At the PBEsol level, Cs<sub>2</sub>SeS<sub>2</sub> in Cmc2<sub>1</sub> shows a volume of 33.3 Å³/atom. At the PBEsol level, Zn<sub>3</sub>Hg<sub>5</sub>Se<sub>4</sub>Te<sub>4</sub> in Cm shows a formation energy of -0.27 eV/atom. According to r2SCAN, HfCrRuAl in F-43m (remark: doubtful: the gap is so narrow that the bands may be inverted) has a mean electron effective mass of 0.42 m_e. According to PBEsol, Ge<sub>2</sub>Sn<sub>2</sub>S<sub>3</sub>Te in Cm has a lattice constant a of 13.60 Å, a lattice constant b of 4.006 Å, a lattice constant c of 6.984 Å, a density of 5.373 g/cm³, a mean distance to the nearest neighbour of 2.652 Å and a β of the conventional cell of 99.92 °. At the SevenNet-l3i5 (machine-learned potential) level, TaPtSi in P-62m shows a volume of 15.4 Å³/atom. At the MACE-MPA-0 (machine-learned potential) level, SrHfN<sub>2</sub>O<sub>8</sub> in P-3 shows a bulk modulus of 55 GPa. At the HLE16 level, SrHgGeSe<sub>4</sub> in Ama2 (at a pressure of 3 GPa) shows a mean electron effective mass of 0.59 m_e. According to r2SCAN, EuNiSn<sub>3</sub> in I4mm has a net magnetic moment of 1.38 μB/atom. According to PBEsol, Co<sub>4</sub>Fe<sub>3</sub>Ni in P-4m2 (remark: doubtful) has a formation energy of 0.03 eV/atom. According to WC, BaRuPF in P4/nmm has a density of states within about 0.2 eV of the Fermi level of 0.300 states/eV per atom. At the SCAN level, Ca<sub>2</sub>MgSi<sub>2</sub>O<sub>7</sub> in P-42<sub>1</sub>m (remark: doubtful: it includes the strain energy of another functional's geometry) shows a formation energy of -3.29 eV/atom. In the lab, it shows a formation enthalpy of -3866 kJ/mol (molten-borate solution calorimetry). According to HSE06, PbSnTeSe in Pmm2 has a theoretical band gap of 0.27 eV. According to MACE-MPA-0 (machine-learned potential), Mn<sub>2</sub>Al in I4/mmm has a bulk modulus of 150 GPa. According to r2SCAN, Cr<sub>8</sub>Al in I4/mmm (under uniaxial strain of +1% in the [001] direction) has a density of states within about 0.2 eV of the Fermi level of 0.712 states/eV per atom, an energy relative to the unstrained cell of 1.601 meV/atom and a uniaxial stress, positive in tension of 4.219 GPa. According to HSE06, La<sub>2</sub>OsRhSi<sub>4</sub> in Amm2 has a theoretical band gap of 0.00 eV. According to r2SCAN, Ag5SbO4Se in P4/nmm (on the lattice of Ag5PO4Se) has a mean distance to the nearest neighbour of 2.132 Å and a mean distance from the Sb site to its 4 nearest neighbours of 1.876 Å.